{"formula": "orthorhombic tridymite (silica)", "sg": "C222₁, no. 20", "lab value": "volume 15.08 Å³/atom (diffraction)", "xc": "SevenNet-0+D3(BJ) (machine-learned potential)", "mean atomic volume [Å³/atom]": 14.6}
{"formula": "Pt-Co-Al compound PtCoAl₄", "sg": "I422, no. 97", "xc": "MACE-MPA-0 (machine-learned potential)", "mean atomic volume [Å³/atom]": 15.1}